First-principles data

* Mg$_3$As$_2$ (Pn$\bar{3}$m): SCAN energy of formation -0.57 eV per atom [lab value: Mg3As2 (phase not stated): formation enthalpy = -371.5 kJ/mol (298 K)]
* ordered Hf$_{0.5}$Ti$_{0.5}$Si$_2$ (P2$_1$/m), point defect Hf$_\text{Ti}$[0], 24 atoms per supercell, pure elements as reference: MACE-MPA-0 (machine-learned potential) defect formation energy -0.02 eV
* NbS (P$\bar{6}$m2), (11$\bar{2}$0)-oriented surface, film thickness 4.9 Å: MS2 density of states within about 0.2 eV of the Fermi level 0.200 states/eV per atom
* Sn2Si3CGe4 (Cm): r2SCAN energy of formation 0.25 eV per atom
* Zr5C2N3 (R-3m), Hf substituting for Zr (next to 6 N), 6.67% Hf: PBEsol density of states within about 0.4 eV of the Fermi level 0.243 states/eV per atom
* ordered In$_{0.5}$Ga$_{0.25}$Al$_{0.25}$N (Cm), point defect In$_\text{Ga}$[0] (site 1 of 2), 32 atoms per supercell, pure elements as reference: PBE defect formation energy 0.90 eV
* SiAl$_2$ (I4/mmm), point defect Zn$_\text{Al}$, 1 out of 18: PBE density of states within about 0.4 eV of the Fermi level 0.412 states/eV per atom
* SnSi2CGe2 (Imm2), (100) surface, 5.8 Å film: PBEsol work function 4.79 eV
* SnGe$_2$SeTe$_2$ (P3m1), (010)-oriented surface, film thickness 4.2 Å: PBE mean distance to the nearest neighbour 2.741 Å, distance between the film's outermost nuclei 2.236 Å, shortest distance between two atoms 2.602 Å
* ordered ZnS$_{0.5}$Se$_{0.5}$ (R3m), (11$\bar{2}$0)-oriented surface, film thickness 5.8 Å: GLLB-SC theoretical band gap 3.84 eV
* ordered In$_{0.5}$Al$_{0.5}$P$_{0.5}$As$_{0.5}$ (Pmm2), point defect V$_\text{In}$[0], 32-atom host supercell: LDA mean outward shift of the defect site's first shell of neighbours -0.314 Å, largest shift of a host atom 0.532 Å
* In$_2$BAs$_3$ (P3m1), +3% biaxial strain in the (0001) plane, indexed on the ordered cell: PBE+D3(BJ) density of states within about 0.4 eV of the Fermi level 0.087 states/eV per atom
* In3AlN4 (P3m1), neutral In vacancy (site 1 of 3), 32-atom cell, from the pure elements: LDA (remark: doubtful: it includes the strain energy of another functional's geometry) defect formation energy 6.74 eV
* ordered In$_{0.2}$Al$_{0.8}$Sb (Imm2): PBE longitudinal speed of sound in a polycrystal 4.325 km/s, transverse speed of sound in a polycrystal 2.466 km/s, elastic Debye temperature 258.7 K
* GeSi$_3$C$_3$Sn (P3m1), point defect Al$_\text{Si}$ (next to 1 C), 1 out of 12: PBE density of states within about 0.4 eV of the Fermi level 0.135 states/eV per atom
* Sn$_2$CGe (Pmn2$_1$), (100)-oriented surface, film thickness 5.8 Å: r2SCAN work function 4.47 eV
* ZnTe, (10$\bar{1}$0)-oriented film, roughly 11 Å in thickness, outermost Te sites occupied by Se: PBE mean distance to the nearest neighbour 2.543 Å, height between the outermost atoms 8.639 Å, distance from a replaced site to the nearest atom of the rest of the film 2.372 Å
* BAs (P6$_3$/mmc), ultrathin sheet, thickness of 2 layers: HSE03 theoretical smallest direct gap 0.532 eV [lab value: bulk BAs (zinc blende, F-43m): smallest direct gap = 4.12 eV (300 K, spectroscopic ellipsometry)]
* ordered ZrSe$_{1.5}$S$_{0.5}$ (Cm): HSE06 (remark: doubtful: the step to a band edge, which was taken from another method's bands, may not hold here) theoretical band gap 0.80 eV
* delafossite CuInO$_2$, (11$\bar{2}$0)-oriented surface, film thickness 10.1 Å: vdW-DF-cx electron affinity 4.45 eV
* ordered Si$_{0.5}$Ge$_{0.25}$Sn$_{0.25}$ (P3m1), (11$\bar{2}$0)-oriented surface, slab thickness 8.2 Å, H-passivated: AM05 theoretical band gap 1.35 eV
* AlAsS2Se2 (P-4), Si substituting for As, 1 in 4: PBE+D3(BJ) lattice constant a 6.047 Å, lattice constant c 8.296 Å, mean distance from the doped site to its 4 nearest neighbours 2.226 Å, change in volume per atom -2.808 %
* Fe$_3$Co, (010)-oriented film, parent-cubic {110} orientation, with a thickness of about 8 Å: rVV10 density of states within about 0.2 eV of the Fermi level 0.961 states/eV per atom, spin polarisation near the Fermi level -41.43 %, largest spin moment on one atom 2.704 μB
* ordered Ba$_{0.5}$Ca$_{0.5}$ReH$_9$ (P$\bar{3}$m1): LDA hole mass (harmonic mean over directions) 0.595 m_e
* LiPS$_3$ (C2/m): PBE shortest distance between two atoms 1.997 Å
* ordered Ga$_{0.25}$Sc$_{0.75}$N (P$\bar{4}$3m), point defect V$_\text{Sc}$[0], 32-atom host supercell: r2SCAN theoretical widest gap near the Fermi level 1.197 eV, theoretical gap between filled and empty levels 0.657 eV
* AlTaO$_4$ (I4$_1$md), (110)-oriented surface, film thickness 6.9 Å: r2SCAN mean distance to the nearest neighbour 1.869 Å, distance between the film's outermost nuclei 6.478 Å, shortest distance between two atoms 1.847 Å
* ordered Ba$_{0.5}$Sr$_{0.5}$Cd$_2$P$_2$ (C2/m), point defect V$_\text{Cd}$[0] (site 1 of 2), 30-atom host supercell: r2SCAN+D4 (remark: doubtful: the moment doesn't fit the electron count, so bands are partly filled on this k-mesh) net spin moment of the cell 0.505 μB, largest spin moment on one atom 0.101 μB
* SrF$_2$, (110)-oriented film, roughly 8 Å in thickness, outermost Sr sites occupied by Pb: optB88-vdW electron affinity 1.85 eV
* GaAl$_5$P$_2$As$_4$ (Cm), (010)-oriented surface, film thickness 18.0 Å: PBEsol+D3(BJ) electron affinity 4.40 eV
* B1 RbF, (001)-oriented surface, film thickness 11.2 Å: SevenNet-l3i5 (machine-learned potential) surface energy 0.16 J/m²
* ordered PbSe$_{0.5}$Te$_{0.5}$ (R$\bar{3}$m), (11$\bar{2}$0)-oriented surface, film thickness 8.8 Å: LDA surface energy 0.43 J/m²